Computed values

## CuSn3O4 (space group Fmm2)
PBE+D3(BJ) results
lattice constant a: 7.622 Å
unit-cell edge length b: 7.670 Å
unit cell dimension c: 9.310 Å
mass per unit volume: 5.903 g/cm3
nearest-neighbor distance averaged over all atoms: 2.061 Å
minimum first-shell distance around Cu: 1.952 Å

## Al3As2P (space group Imm2, no. 44), under 3 GPa
CHGNet 0.3.0 (machine-learned potential) results
cell volume per atom: 21.6 Å3/atom

## CaHfO6Sc2 (space group R-3, no. 148), under 3 GPa
r²SCAN results
lattice constant a: 5.518 Å
unit cell dimension c: 14.81 Å
mass per unit volume: 5.159 g/cm3
nearest-neighbor distance averaged over all atoms: 2.059 Å

## Ba2BiO6Ta (space group C2/m, no. 12)
PBE results
remark: doubtful
reciprocal of the direction-averaged inverse hole effective mass: 0.424 m0

## rutile tin(IV) oxide
PET-OMAD-S+D3(BJ) (machine-learned potential) results
elastic stiffness constant C11: 168.9 GPa
elastic stiffness constant C12: 226.5 GPa
elastic stiffness constant C13: 143.7 GPa
elastic stiffness constant C33: 399.1 GPa
elastic stiffness constant C44: 89.45 GPa
lab value: C11 = 261.7 GPa (single crystal), C12 = 177.2 GPa (single crystal), C13 = 155.5 GPa (cassiterite (rutile structure), 298 K), C33 = 449.6 GPa (single crystal), C44 = 103.7 GPa (single crystal)

## Mo3ReS4Te4 (space group Pm, no. 6), under 0.5 GPa
rev-vdW-DF2 results
electronic density of states near the Fermi level (within about 0.4 eV): 0.358 states/eV per atom

## La3Ni8Sn4 (space group P63mc, no. 186)
PBE results
ΔHf: -0.45 eV/atom

## Al2Cu (space group I4/mmm, no. 139), under 9 GPa
PBEsol results
dilatation ΔV/V: -7.052 %

## germanous oxide (space group Cmce, no. 64)
rVV10 results
effective mass of electrons: 0.38 m0

## AlBNSb (space group Pmm2, no. 25)
PBE results
cell volume per atom: 14.9 Å3/atom

## Co3NiSi8 (space group Cmmm, no. 65), under 10 GPa
PBE results
cell volume per atom: 12.4 Å3/atom

## wurtzite gallium(III) antimonide
PBE results
elastic stiffness constant C44: 23.21 GPa

## N3VZr2 (space group C2/m, no. 12), (001) biaxial strain, ε = -1%
PBEsol results
cell volume per atom: 10.8 Å3/atom

## KNbO3 (space group Pm-3m), +3% biaxial strain in the (001) plane, other dimensions held
PBE results
nearest-neighbor distance averaged over all atoms: 2.212 Å
minimum first-shell distance around O: 2.013 Å
maximum first-shell bond length around oxygen: 2.073 Å

## zirconium(III) nitride (space group P63/mmc, no. 194), uniaxial strain ∥ [0001]: -0.5%
SevenNet-l3i5 (machine-learned potential) results
elastic strain energy: 0.373 meV/atom
uniaxial stress σ (positive in tension): -1.951 GPa

## In2NSb (space group P-4m2, no. 115)
PBEsol results
elastic stiffness constant C44: 13.06 GPa

## Co2Fe2Ni3Pd (space group Pmm2, no. 25)
PBE results
theoretical band gap: 0.00 eV

## GaZn5 (space group P-6m2, no. 187), uniaxial strain ∥ [1-100]: -3%
PBEsol results
mean lateral strain ε_lat: 1.498 %

## Sn2GeSiO8 (space group C2), -0.75% biaxial strain in the (100) plane
PBE results
theoretical band gap: 2.79 eV

## MoS4W, two-dimensional (2D) nanosheet, uniaxial strain of +1.5% in the sheet plane, transverse to the shortest primitive vector, no Poisson relaxation
PBE+SOC results
work function: 5.67 eV

## Pb2O3 (space group Cmcm), +2% uniaxial strain along [100]
PBE+D3 results
cell volume per atom: 16.1 Å3/atom
lab value: unstrained Pb2O3 (P21/c): volume = 15.28 Å³/atom (diffraction)

## IrMnS4 (space group P21/c)
PBEsol results
remark: doubtful
electronic density of states near the Fermi level (within about 0.4 eV): 0.160 states/eV per atom

## CSnZr2 MAX phase (space group P63/mmc, no. 194)
rev-vdW-DF2 results
electronic density of states near the Fermi level (within about 0.2 eV): 0.397 states/eV per atom

## anti-Ruddlesden-Popper Ca4OSb2 (space group I4/mmm, no. 139)
GLLB-SC results
theoretical minimum direct band gap: 2.363 eV